Calculated properties

At the TASK level, PrAs in Fm-3m (on the r2SCAN+rVV10 structure) (remark: 4f levels left out) shows a calculated VBM–CBM gap of 0.00 eV.
At the HSEsol level, ZrCl4 in P2/c shows a unit cell dimension a of 6.661 Å, a b-axis lattice constant of 7.794 Å, a cell length c of 6.219 Å and a β of 107.44 degrees. Experimentally, it has a = 6.361, b = 7.407, c = 6.256 Å (X-ray diffraction, on the paper's own axes).
According to DFT (PBE), RuGa2 in Fddd has an E_form of -0.38 eV atom⁻¹. When it is measured, the formation enthalpy is -0.4249 eV/atom (powder, high-temperature direct synthesis calorimetry).
According to LAK, scheelite-type ZrGeO4 has an elastic modulus C33 of 292 GPa, an elastic modulus C44 of 70.4 GPa and an elastic modulus C66 of 110 GPa.
According to vdW-DF-cx, ulexite (NaCaB5O6(OH)6·5H2O) has an elastic modulus C33 of 64.9 GPa, an elastic modulus C44 of 19.1 GPa and an elastic modulus C66 of 14.2 GPa.
According to revPBE, β-CdTeO3 in Pnma has a unit cell dimension a of 7.925 Å, a b-axis lattice constant of 14.731 Å and a cell length c of 11.513 Å. Experimentally, it has a = 7.458, b = 14.522, c = 11.046 Å (293 K, diffraction, on the paper's own axes).
According to HSEsol, EuZnGeS4 in Fddd has an average volume per atom of 22.5 Å³/atom. Experiment gives it a volume of 23.04 Å³/atom (296 K, diffraction).
At the BEEF-vdW level, Pb5Ge3O11 in P3 shows a bulk elastic modulus of 31 GPa. As measured, Pb5Ge3O11 (P3) has a bulk modulus of 39.51 GPa (trigonal, single crystal, 298 K, Hill average of single-crystal constants, adiabatic, ultrasonic pulse).
At the vdW-DF-cx level, K3SmAs2S8 in C2/c shows an E_form of -0.96 eV atom⁻¹.
At the AM05 level, Tm2CdS4 in Fd-3m shows an average volume per atom of 24.1 Å³/atom.
According to G0W0@r²SCAN, plus r²SCAN's shift by spin-orbit coupling, CsNbB2O6 in Pmn2_1 (geometry optimized with r2SCAN) has a calculated smallest direct gap of 6.11 eV.
According to optB88-vdW, Nb3Se5Cl7 in P2_1/m has an E_form of -1.16 eV atom⁻¹.